compound, symmetry, method, cell volume per atom [Å^3/atom], lab value
MnNiS4 (manganese nickel sulfide), C2/m, LDA, 14.9, -
lead dioxide, Pnma, r²SCAN, 13.3, PbO2 (P42/mnm): volume 13.87 Å³/atom (diffraction)
intermetallic Ba6IrPt, R-3, PET-OMat-S (machine-learned potential), 49.2, -
Cs2NaCrF6, Fm-3m, r2SCAN+rVV10, 15.9, Cs2NaCrF6 (R-3m): volume 16.88 Å³/atom (diffraction)
Y3Se (yttrium selenide), C2/m, SevenNet-l3i5 (machine-learned potential), 28.7, -
CsCaMnCl6 (cesium calcium manganese chloride), C2, HSE, 34.1, -
RaSr2Cd6As6 (radium strontium cadmium arsenide), P-31m, GGA-PBEsol, 26.1, -
intermetallic CoNiCu3, R3m, GGA-PBEsol, 10.9, -
CdHg3Mg2O6, P1, PBEsol+D3(BJ), 14.9, -
intermetallic ScZrBi, P4/nmm, MACE-MPA-0 (machine-learned potential), 24.5, -
Ca3Sb2P, P63, r²SCAN, 29.9, -
TiTa2NbC4 (titanium tantalum niobium carbide), I-4m2, GGA-PBEsol, 10.7, -
EuCrO4, I41/amd, GGA-PBEsol, 14.0, volume 13.76 Å³/atom (diffraction)
SrSnO3, R-3c, rigid-ion Morse (force field), 13.4, SrSnO3 (Pnma): volume 13.13 Å³/atom (diffraction)
YMoN3 (yttrium molybdenum nitride), P21/m, r²SCAN, 15.4, -
YAu3Ga2, C2/m, r²SCAN, 18.9, -